Simulation summary

CdMg3Se4 (Cm) / DFT-r2SCAN / cell parameter a 15.60 angstrom / unit cell dimension b 4.248 angstrom / unit-cell edge length c 7.347 angstrom / density ρ 3.874 g/cm3 / mean nearest-neighbour distance 2.581 angstrom / β angle of the conventional unit cell 118.1 °
K2PtS2 (Immm) / DFT-PBE / average volume per atom 25.0 Å³/atom [measured: volume = 23.82 Å³/atom (diffraction)]
KLaSn2O6 (P4/mmm) / DFT-PBEsol / average volume per atom 13.4 Å³/atom
KTlTeCl6 (F-43m), 1 + 1 superlattice / DFT (LDA) / density ρ 4.213 g/cm3 / mean nearest-neighbour distance 2.713 angstrom / cell parameter a 9.727 angstrom / average distance between Tl and its 12 nearest neighbours 3.440 angstrom / average distance between K and its 12 nearest neighbours 3.440 angstrom
ZrTi (P-3m1), m/n superlattice, m = 4, n = 4 / AM05 / density of states N(E) averaged over approximately E_F ± 0.4 eV 1.212 states/eV per atom
Sn2GeSiO8 (Pm) / HSE06@PBE / theoretical VBM–CBM gap 3.39 eV
Ru2ZnSn (P4/mmm) / DFT-PBEsol / E_f 0.00 eV atom⁻¹
MnCoPt2Pd2Ni2 (Pmmm), 1 + 1 superlattice / DFT-PBEsol / density ρ 13.27 g/cm3 / mean nearest-neighbour distance 2.608 angstrom / cell parameter a 3.625 angstrom / unit cell dimension b 3.774 angstrom / unit-cell edge length c 7.633 angstrom / average distance between Mn and its 12 nearest neighbours 2.662 angstrom
HfZrS2Te2 (Pm) / DFT-r2SCAN (remark: doubtful: it includes the strain energy of another functional's geometry) / E_f -1.39 eV atom⁻¹
Mn2S2TeSe (Pm), m/n superlattice, m = 1, n = 1 / LDA (VWN) / density of states N(E) averaged over approximately E_F ± 0.4 eV 0.578 states/eV per atom / spin polarization around the Fermi energy -23.79 % / largest on-site spin moment 2.591 μ_B
CdZnSeS (P-4m2), m/n superlattice, m = 4, n = 4 / DFT-PBEsol / theoretical VBM–CBM gap 1.06 eV [measured: Cd0.5Zn0.5S0.5Se0.5 (wurtzite, P63mc): band gap = 2.43 eV (film, 300 K, optical transmission)]
TaNbMo2S8 (Pm), m/n superlattice, m = 2, n = 2 / DFT-r2SCAN (remark: doubtful: it includes the strain energy of another functional's geometry) / E_f -1.07 eV atom⁻¹
Pt2GeSi (Pmn21) / DFT-PBE / density of states N(E) averaged over approximately E_F ± 0.4 eV 0.252 states/eV per atom
PtTe2, sheet / HSE06@PBE / ionization energy 4.91 eV
InGaSeTe, 2D sheet, double layer, interlayer rotation 180°, Se at the In top site / SevenNet-0+D3(BJ) (machine-learned potential) / interlayer binding energy E_b of the two sheets 0.352 J/m2
GeSiAs2O (Cc) / DFT-PBEsol / mean nearest-neighbour distance of Si 1.654 angstrom